First-principles data

Ni4PtSi3 (space group #146)
functional: PBE
mean density of states in a window of roughly ±0.2 eV centred on E_F: 0.490 states/eV per atom

NaAg3Al (space group #191)
functional: r2SCAN
D_calc: 6.442 g/cm³
avg. NN distance r_NN: 2.770 angstrom
unit-cell edge length a: 5.634 angstrom
unit cell dimension c: 7.006 angstrom
average of the 2 shortest interatomic distances from the Ag site: 2.663 angstrom

cinnabar-type cadmium(II) telluride, lattice fixed to that of HgTe
functional: PBE
avg. NN distance r_NN: 2.934 angstrom
average of the 2 shortest interatomic distances from the Cd site: 2.934 angstrom

MgAl2HfO6 (space group #123)
functional: r²SCAN+rVV10
remark: doubtful
harmonic mean of the directional hole effective masses: 1.761 mₑ

LaPdSb2 (space group #129), lattice fixed to that of LaAgSb2
functional: PBEsol
elastic stiffness coefficient c33: 79.33 GPa
elastic stiffness coefficient c44: 33.69 GPa
ν_VRH: 0.300
polycrystalline longitudinal elastic wave velocity v_l: 3.630 km/s
polycrystalline transverse sound velocity: 1.939 km/s
θ_D from elastic constants: 219.0 K

GdSO4Cl (space group #14)
functional: PBE+U
magnetic moment per atom: 1.00 μB/atom

ordered InTe0.5Se0.5 (space group #160)
functional: PBE+D3(BJ)
formation energy: -0.36 eV/atom

Co2PdNi4 (space group #166), ε_biax = +2.4% in the (0001) plane
functional: PBE
remark: doubtful
mean density of states in a window of roughly ±0.2 eV centred on E_F: 1.454 states/eV per atom
spin polarization around the Fermi energy: -76.26 %
highest spin magnetic moment among all atomic sites: 1.833 μ_B
energy difference ΔE with respect to the unstrained lattice: 15.06 meV atom⁻¹

SnSiO4 (space group C2221)
functional: PBE
calculated band gap: 2.94 eV

bismuth orthoarsenate (BiAsO4) (space group #82)
functional: PBEsol
remark: doubtful
harmonic mean of the directional hole effective masses: 6.258 mₑ

InAl5As6 (space group Pmm2), on the lattice of GaAl5As6
functional: PBEsol
calculated direct band gap: 1.111 eV

rutile palladium(IV) oxide, pressurized to 8 GPa
functional: revPBE
mean density of states in a window of roughly ±0.2 eV centred on E_F: 0.765 states/eV per atom

ordered YRe2Si0.5Ge0.5C (space group #38), ε_biax = +0.8% in the (001) plane
functional: PBEsol
atomic volume: 15.7 Å³ per atom

alpha-caesium chloride (space group #221), ε_biax = +0.5% in the (111) plane
functional: revPBE+D3
atomic volume: 39.0 Å³ per atom
experiment: unstrained CsCl (Pm-3m): volume 35.04 Å³/atom (diffraction)

AuHO (space group #39), ε_biax = -0.8% in the (100) plane
functional: r²SCAN+D3(BJ)
harmonic mean of the directional hole effective masses: 0.409 mₑ
energy difference ΔE with respect to the unstrained lattice: 0.483 meV atom⁻¹
avg. in-plane stress (+ = tension): -0.565 GPa

TaNbWC3 (space group P3m1)
functional: PET-OMAD-S (machine-learned potential)
K_0: 311 GPa

germanium(II) sulfide (GeS), two-dimensional (2D) nanosheet
functional: PBE
unit-cell edge length a: 3.658 angstrom
b: 4.449 angstrom
avg. NN distance r_NN: 2.423 angstrom
separation of the outermost nuclei along the surface normal: 2.561 angstrom
minimum distance from S to its nearest neighbors: 2.423 angstrom
distance from sulfur to the furthest atom in its first coordination sphere: 2.470 angstrom

Ni3Sn2Sb2 (space group #12), uniaxial [001] strain of +1.5%
functional: MACE-MPA-0 (machine-learned potential)
atomic volume: 18.6 Å³ per atom

TiVO4 (space group #31)
functional: PBEsol
atomic volume: 16.1 Å³ per atom

CaSrSn2O6 (space group P4/mmm)
functional: PBEsol
G_Hill: 88.15 GPa
modulus of elasticity (Hill average): 223.2 GPa
elastic stiffness coefficient c11: 311.8 GPa
elastic stiffness coefficient c12: 84.14 GPa
elastic stiffness coefficient c13: 81.74 GPa

indium(II) telluride (InTe) (space group #12)
functional: PBE+D3(BJ)
remark: doubtful: the gap is so narrow that the bands may be crossed or inverted
calculated band gap: 0.10 eV
experiment: InTe (tetragonal TlSe-type, I4/mcm): band gap 0.4 eV (77 K, scanning tunnelling spectroscopy)

yttrium monoaluminate (YAlO3) (space group #8)
functional: PBE
D_calc: 4.218 g/cm³
avg. NN distance r_NN: 1.898 angstrom
unit-cell edge length a: 12.14 angstrom
b: 3.476 angstrom
unit cell dimension c: 7.035 angstrom
β (conventional cell): 119.6 deg
experiment: YAlO3 (orthorhombic, Pnma): density 5.35 g/cm³ (single crystal, undoped)

VTaO4 (space group #109), ε_biax = -2% in the (001) plane
functional: PBEsol
unit-cell edge length a: 6.494 angstrom
unit cell dimension c: 6.048 angstrom
D_calc: 7.705 g/cm³
avg. NN distance r_NN: 1.945 angstrom
minimum distance from V to its nearest neighbors: 1.924 angstrom
distance from vanadium to the furthest atom in its first coordination sphere: 2.008 angstrom

strontium acetylide-II (space group #15)
functional: PBE
minimum distance from Sr to its nearest neighbors: 2.768 angstrom
distance from strontium to the furthest atom in its first coordination sphere: 2.979 angstrom